Simulation summary

| crystal | space group | functional | calculated VBM–CBM gap [eV] | experimental value |
|---|---|---|---|---|
| Mg2ZnCd3SSe5 | P3m1 | DFT-HSE06 | 1.88 | - |
| NaCl-type thallium iodide | - | HSE06@PBE | 2.47 | TlI (Cmcm): band gap 2.87 eV (single crystal, 2 K, polarised reflectance) |
| Y₂GeSiO₇ | C2/m | DFT-PBE | 4.59 | - |
| GaScInN₃ | P3m1 | DFT-r2SCAN | 1.91 | - |